According to r2SCAN+D3, matlockite-type SrClF [P4/nmm] has a volume per atom of 19.5 Å³ per atom. Measurements on it find a volume of 19.74 Å³/atom (diffraction). At the revPBE level, monoclinic K3GdF6 [P21/c] shows a volume per atom of 21.3 Å³ per atom. According to PBEsol, Cu2MnAl Heusler alloy [Fm-3m] has a volume per atom of 12.5 Å³ per atom. As measured, it has a volume of 13.17 Å³/atom (diffraction). According to r²SCAN, monoclinic InBr3 [C2/m] has a volume per atom of 33.1 Å³ per atom. Measurements on it find a volume of 30.33 Å³/atom (diffraction). According to PBE0, antifluorite K2Se has a volume per atom of 38.1 Å³ per atom. In experiments on it, the volume is 37.69 Å³/atom (diffraction). According to AM05, Ti3O5(OH)2 [C2/m] has a volume per atom of 11.7 Å³ per atom. Experimentally, it has a volume of 11.31 Å³/atom (300 K, diffraction). At the PBE level, B2 TiCo shows a volume per atom of 13.3 Å³ per atom. According to optB88-vdW, fluorite CeO2 has a volume per atom of 13.6 Å³ per atom. In experiments on it, the volume is 13.18 Å³/atom (298 K, diffraction).